Simulation summary

formula	space group	case	functional	remark	result	experiment
Ag1 La1 O1 Se1	P4/nmm	uniaxially strained by +1% along [001]	GGA-PBEsol	without LO-TO splitting	maximum zone-center phonon frequency (no LO-TO splitting) 429 cm-1	-
Lu2SiGeS2	P-4m2	-	SG4	-	DOS within ~0.4 eV of E_F 0.294 states/eV per atom; mixing energy relative to LuGeS and LuSiS in the P4/nmm structure 3.660 meV/atom	-
InAl3P2Sb2	Cm	-	HSE	doubtful	average electron effective mass 0.31 m0	-
In2O3	P31c	-	r²SCAN	-	wavenumber of the lowest-lying optical phonon at the Brillouin zone centre (negative if imaginary) -68.62 cm-1	-
SrZnO2	P4/mmm	-	RPA@r2SCAN	-	formation energy per atom -2.19 eV per atom	-
Pd2PtAl	P4/mmm	-	MS-B86bl	-	formation energy per atom -0.60 eV per atom	-
Sb2O5	Fdd2	-2% biaxial strain in the (001) plane	GGA-PBEsol	-	wavenumber of the lowest-lying optical phonon at the Brillouin zone centre (negative if imaginary) 85.24 cm-1; orientationally averaged electronic relative permittivity ε_r,∞ 4.465; static refractive index n(0) averaged over directions 2.113	unstrained Sb2O5 (C2/c): refractive index = 2 (at 589 nm)
Mg3 Os1 Sc2	P4/mmm	-	r2SCAN-L	-	DOS within ~0.2 eV of E_F 0.404 states/eV per atom	-
A15 V3Si	-	uniaxially strained by -3% along [110], zero transverse strain	DFT-LDA	-	DOS within ~0.2 eV of E_F 1.359 states/eV per atom; strain energy E_s 8.962 meV/atom; uniaxial tensile stress (negative in compression) -9.300 GPa	-
Si1 Zr1	F-43m	-	DFT-LDA	-	formation energy per atom 0.50 eV per atom	Si1 Zr1 (FeB type, Pnma): formation enthalpy = -37 kcal/mol (298 K)
wurtzite-derived Zn2PN3	-	ε_biax = +2% in the (010) plane	SCAN+rVV10	-	theoretical band gap 2.82 eV	unstrained Zn2PN3 (Cmc21): band gap = 3.7 eV (powder, diffuse reflectance)
Hf1 K2 Se1 Sn1 Te3	Pm	-	GGA-PBEsol	-	volume per atom 31.9 Å3/atom	-
Bi2 In3	C2/m	-	r2SCAN+SOC	-	DOS within ~0.4 eV of E_F 0.443 states/eV per atom	-
Br3 I1 Pt2	P1	ε_biax = -2% in the (001) plane	r²SCAN	-	strain energy E_s 1.482 meV/atom; average in-plane stress (tensile positive) -0.406 GPa	-
Ca1 Cd1 F4	I41/amd	keeping the CaZnF4 lattice	HSE06+BSE	-	E_b (lowest direct exciton) 1.058 eV; index of refraction at 589 nm (excitons included) 1.591	-
In1 Pd1 Zr2	P4/mmm	-	GGA-PBEsol	-	directionally averaged resistivity–mean free path product 12.46 10⁻¹⁶ Ω m²; bulk resistivity × MFP, basal plane 11.91 10⁻¹⁶ Ω m²; out-of-plane (c-axis) ρλ product 13.74 10⁻¹⁶ Ω m²; Hill-averaged Poisson ratio 0.328; aggregate compressional wave velocity V_P 4.604 km s⁻¹; transverse sound velocity v_t of the polycrystalline aggregate 2.330 km s⁻¹	-
Al1 Mg1 Pt6	Fm-3m	-	HSE	-	volume per atom 14.8 Å3/atom	-
Co2 Si2 Ta1	I4/mmm	-	r2SCAN+SOC	-	DOS within ~0.2 eV of E_F 0.414 states/eV per atom	-
BaSrI4	R-3m	-	r²SCAN	-	largest normal-mode wavenumber at the simulation cell's Brillouin-zone center 94.16 cm-1	-
Al3 Bi2 Ga1 P2	R3m	-	SevenNet-0 (machine-learned potential)	-	volume per atom 26.4 Å3/atom	-
Ca1 Cd1 Cl2 F2	P2/m	-	LC-ωPBE	doubtful: it includes the strain energy of another functional's geometry	mixing energy relative to CdFCl and CaFCl in the R-3m structure -5.691 meV/atom	-
Mg1 Se2 Zn1	I-42d	-	HSE	-	theoretical band gap 3.03 eV	-
Cd2 Hg1 Mg1 Te4	Pm	-	HSE	-	theoretical band gap 1.28 eV	-
C3 Mo2 Ta2	C2/m	-	HSE	-	formation energy per atom -0.46 eV per atom	-